{"compound": "O3-NaRhO2", "system": "(0001) biaxial strain, ε = -3%", "method": "WC", "volume [Å³ per atom]": 10.5, "observed": "unstrained NaRhO2 (R-3m): volume 10.75 Å³/atom (diffraction)"}
{"compound": "BaAlGeH", "space_group": "#156", "system": "at a pressure of 8 GPa", "method": "PET-MAD-S 1.6 (machine-learned potential)", "volume [Å³ per atom]": 18.8, "observed": "BaAlGeH (P3m1) at ambient pressure: volume 21.32 Å³/atom (300 K, diffraction)"}
{"compound": "C", "space_group": "#227", "method": "DFT (LDA)", "volume [Å³ per atom]": 5.5, "observed": "volume 5.67 Å³/atom (313 K, diffraction)"}
{"compound": "fcc Ir", "space_group": "#225", "method": "DFT-PBEsol", "volume [Å³ per atom]": 14.0, "observed": "volume 14.15 Å³/atom (diffraction)"}
{"compound": "InGaN2", "space_group": "#160", "method": "DFT-PBEsol", "volume [Å³ per atom]": 13.4}
{"compound": "RbO3I", "space_group": "#160", "method": "DFT (LDA)", "volume [Å³ per atom]": 16.5, "observed": "RbO3I (Pm-3m): volume 18.47 Å³/atom (diffraction)"}
{"compound": "NiAs-type PtSn", "system": "(0001) biaxial strain, ε = -1.2%", "method": "CHGNet 0.3.0 (machine-learned potential)", "remark": "doubtful: it relaxed to a cell whose proportions differ from the given one's by over 8%", "volume [Å³ per atom]": 20.6, "observed": "unstrained PtSn (P63/mmc): volume 19.91 Å³/atom (diffraction)"}
{"compound": "rock-salt MgSe", "space_group": "Fm-3m", "method": "DFT-PBE", "volume [Å³ per atom]": 20.9}
{"compound": "Ti2AlC MAX phase", "space_group": "#194", "system": "(0001) biaxial strain, ε = +1.5%", "method": "DFT-PBEsol", "volume [Å³ per atom]": 13.9}
{"compound": "Hg2ZnS3", "space_group": "#156", "method": "SevenNet-0 (machine-learned potential)", "volume [Å³ per atom]": 24.7}
{"compound": "rock-salt ScN", "space_group": "Fm-3m", "method": "DFT-PBEsol", "volume [Å³ per atom]": 11.1, "observed": "volume 11.46 Å³/atom (diffraction)"}
{"compound": "NbGa2", "space_group": "P6/mmm", "method": "DFT-PBEsol", "volume [Å³ per atom]": 15.7}
{"compound": "GaBP2", "space_group": "#115", "system": "(001) biaxial strain, ε = -1%", "method": "DFT-PBEsol", "volume [Å³ per atom]": 15.2}
{"compound": "CdMg2Bi2", "space_group": "#164", "method": "DFT-PBE", "volume [Å³ per atom]": 29.9}
{"compound": "antifluorite Na2S", "space_group": "Fm-3m", "method": "DFT-PBE", "volume [Å³ per atom]": 24.0, "observed": "volume 23.39 Å³/atom (diffraction)"}
{"compound": "wurtzite BP", "space_group": "P63mc", "system": "-3.6% biaxial strain in the (11-20) plane", "method": "SevenNet-0 (machine-learned potential)", "volume [Å³ per atom]": 11.3, "observed": "unstrained BP (F-43m): volume 11.68 Å³/atom (diffraction)"}
{"compound": "IrCuAl2", "space_group": "#123", "method": "DFT-r2SCAN", "volume [Å³ per atom]": 13.2}
{"compound": "NaPF6", "space_group": "Fm-3m", "system": "+1.5% biaxial strain in the (001) plane", "method": "vdW-DF-C09", "volume [Å³ per atom]": 14.7, "observed": "unstrained NaPF6 (Fm-3m): volume 13.79 Å³/atom (diffraction)"}
{"compound": "zinc blende ZnO", "system": "(111) biaxial strain, ε = +4.5%", "method": "PBE+D3", "volume [Å³ per atom]": 12.9, "observed": "unstrained ZnO (P63mc): volume 11.80 Å³/atom (diffraction)"}
{"compound": "MoAg2", "space_group": "#71", "method": "DFT-PBEsol", "volume [Å³ per atom]": 16.1}
{"compound": "BaPd", "space_group": "Cmcm", "method": "DFT (LDA)", "volume [Å³ per atom]": 28.1}
{"compound": "GeSi3", "space_group": "#115", "system": "(110) biaxial strain, ε = +2.4%", "method": "GFN1-xTB (tight binding)", "volume [Å³ per atom]": 23.1}
{"compound": "α-LiAlO2", "system": "(11-20) biaxial strain, ε = +1.6%", "method": "DFT-PBEsol", "volume [Å³ per atom]": 8.3, "observed": "unstrained LiAlO2 (P41212): volume 10.43 Å³/atom (345 K, diffraction)"}
{"compound": "SnPb3Te4", "space_group": "Pm-3m", "method": "PET-OMAD-S (machine-learned potential)", "volume [Å³ per atom]": 32.9}
{"compound": "ZnCSe3", "space_group": "R-3c", "method": "MACE-MPA-0 (machine-learned potential)", "volume [Å³ per atom]": 21.6}
{"compound": "rock-salt SrS", "space_group": "Fm-3m", "system": "+0.5% uniaxial strain along [001]", "method": "DFT-PBEsol", "volume [Å³ per atom]": 26.7, "observed": "unstrained SrS (Fm-3m): volume 27.26 Å³/atom (diffraction)"}
{"compound": "Hf2Pd", "space_group": "#139", "method": "RPBE", "volume [Å³ per atom]": 20.1, "observed": "volume 19.48 Å³/atom (diffraction)"}
{"compound": "zinc blende GaP", "system": "(001) biaxial strain, ε = +0.5%", "method": "DFT-r2SCAN", "volume [Å³ per atom]": 20.4, "observed": "unstrained GaP (F-43m): volume 20.24 Å³/atom (diffraction)"}
{"compound": "NbVN2", "space_group": "P-6m2", "method": "DFT-PBEsol", "volume [Å³ per atom]": 9.4}
{"compound": "BN", "space_group": "F-43m", "method": "DFT-PBE", "volume [Å³ per atom]": 6.0, "observed": "volume 5.91 Å³/atom (diffraction)"}
{"compound": "B2 CoGa", "space_group": "#221", "method": "DFT (LDA)", "volume [Å³ per atom]": 11.2, "observed": "volume 11.98 Å³/atom (diffraction)"}
{"compound": "lime (CaO)", "system": "(001) biaxial strain, ε = +1.2%", "method": "DFT-r2SCAN", "volume [Å³ per atom]": 14.1, "observed": "unstrained CaO (Fm-3m): volume 13.94 Å³/atom (298 K, diffraction)"}